DFT results

| Formula | Symmetry | System | Theory | Remark | Result | measured |
|---|---|---|---|---|---|---|
| CsTlRuF6 | F-43m | - | TM | doubtful: it includes the strain energy of another functional's geometry | enthalpy of formation -2.1 eV atom⁻¹ | - |
| In4Al3N2As5 | R3m | - | DFT-PBEsol | - | cell volume per atom 22 A^3/atom | - |
| ordered Cd0.8Zn0.2S | I-4m2 | (001) in-plane biaxial strain of -2.4%, no out-of-plane cell relaxation | DFT-HSE06 | - | strong optical absorption onset E_onset at 10 μm⁻¹ 3.721 eV; R at 589 nm 17.20 %; real part of the complex refractive index at 589 nm 2.417; real part of the complex refractive index at 193 nm 3.069; optical constant k at λ = 193 nm 0.984 | - |
| NaNCO | R3m | -1.2% (0001) biaxial strain | DFT-PBEsol | - | a-axis lattice constant 3.564 Å; unit-cell parameter c 15.19 Å; ρ_calc 1.938 g/cc; average nearest-neighbor distance 1.508 Å; minimum first-shell coordination distance d_min of Na 2.422 Å; maximum distance from Na to its first-shell neighbors 2.469 Å | unstrained NaNCO (F5_1 type, R3m): density 1.937 g/cm³; unstrained NaNCO (R3m): a = 3.576, c = 15.1 Å |
| LiH3NBr | P21 | - | DD-PBE0 | - | calculated lowest direct band-gap energy E_dir 7.538 eV | - |
| TiMoNiGa5 | Pmm2 | - | mBEEF | doubtful: it includes the strain energy of another functional's geometry | enthalpy of formation -0.3 eV atom⁻¹ | - |
| Mn6NiBi2 | P-62m | -3% (10-10) biaxial strain | HSE03 | - | calculated bandgap energy 0.0 eV | - |
| YNi2B2C | I4/mmm | - | DFT-r2SCAN | - | near-Fermi-level density of states (DOS, window half-width ≈ 0.2 eV) 0.483 states/eV per atom | - |
| CF5NS2 | P-1 | external pressure of 4.5 GPa | rev-vdW-DF2 | - | calculated bandgap energy 2.7 eV | - |
| TiVMo2N4 | P3m1 | - | RPA@r2SCAN | - | enthalpy of formation -0.9 eV atom⁻¹ | - |
| SnSSe | P6_3mc | +2% (0001) biaxial strain | DFT (LDA) | without LO-TO splitting | highest-frequency Γ mode without LO–TO splitting 307 1/cm | - |
| CdH12TeO9 | R3 | - | DFT (LDA) | - | effective mass of electrons 1.50 m₀ | - |
| Sr2SnTe3 | P-3m1 | on the lattice of Ca2SnTe3 | evGW0@PBEsol | - | calculated bandgap energy 1.9 eV | - |
| FeIr2Co | Pmmn | - | DFT-r2SCAN | doubtful | cell volume per atom 13 A^3/atom | - |
| CaCd2SSe2 | Imm2 | - | DFT-PBEsol | - | min. optical phonon freq. at Γ (imag. as negative) 37.54 1/cm; mean clamped-ion dielectric constant 5.853; isotropically averaged refractive index n(λ → ∞) 2.419 | - |
| Fe5Ge2 | Ibam | - | SevenNet-0 (machine-learned potential) | - | cell volume per atom 13 A^3/atom | - |
| Ca2GeSe4 | Cmmm | - | DFT-r2SCAN | - | cell volume per atom 28 A^3/atom | - |
| Na4C4P3N | Pmm2 | - | DFT-HSE06 | - | energy difference ΔE with respect to the Fmm2 ordered configuration -9.653 meV/atom | - |
| HfZr2Pt4Ge4 | Immm | at 4 GPa | DFT-r2SCAN | - | calculated bandgap energy 0.0 eV | - |
| C2CuN2Se2 | C2/m | external pressure of 2 GPa | optB88-vdW | doubtful | net magnetic moment μ 0.0 μ_B/atom | - |
| HfZrZnCuSn4 | Pmm2 | - | MACE-MPA-0 (machine-learned potential) | - | min. optical phonon freq. at Γ (imag. as negative) 38.19 1/cm | - |
| ordered VS1.5Se0.5 | P3m1 | - | DFT (LDA) | doubtful: it includes the strain energy of another functional's geometry | enthalpy of formation -1.0 eV atom⁻¹ | - |
| Sb5BP6 | C2/m | - | DFT-PBEsol | - | d_avg (Sb site to first-shell neighbours) 2.809 Å | - |
| Ru4IrRhSi2 | P-4m2 | - | vdW-DF-cx | - | near-Fermi-level density of states (DOS, window half-width ≈ 0.2 eV) 1.084 states/eV per atom | - |
| rhombohedral S | R-3 | +2.25% biaxial strain in the (0001) plane | r2SCAN+D3(BJ) | - | effective mass of electrons 1.00 m₀ | - |
| Cs2Ag2ZrSe4 | C2 | - | PET-MAD-S 1.6+D3(BJ) (machine-learned potential) | - | Hill-averaged shear modulus GH 11.43 GPa; E_VRH 29.45 GPa; largest normal-mode wavenumber at the simulation cell's Brillouin-zone center 294.1 1/cm; ΔE relative to the C222 ordered structure (100% unlike pairs) 114.7 meV/atom; Hill-averaged Poisson ratio 0.288; polycrystalline P-wave velocity 2.700 km/s | - |
| AuCu2GeTe4 | Fmm2 | - | DFT-r2SCAN | - | near-Fermi-level density of states (DOS, window half-width ≈ 0.4 eV) 0.424 states/eV per atom | - |
| Sc2SbSe | R-3m | - | DFT (LDA) | doubtful: it includes the strain energy of another functional's geometry | enthalpy of formation -1.4 eV atom⁻¹ | - |
| MnSnF6 | P-1 | - | DFT-HSE06 | - | cell volume per atom 16 A^3/atom | MnSnF6 (R-3): volume 14.93 Å³/atom (diffraction) |
| TaIrCuIn | F-43m | - | DFT-PBEsol | doubtful: the gap is so narrow that the bands may be inverted | hole conductivity effective mass (directional harmonic mean) 0.767 m₀ | - |
| Bi4O3Te3 | R3m | - | DFT (LDA) | doubtful: it includes the strain energy of another functional's geometry | enthalpy of formation -0.6 eV atom⁻¹ | - |
| Ag2CuNTe4 | I-4 | - | EV93 | - | calculated bandgap energy 0.0 eV | - |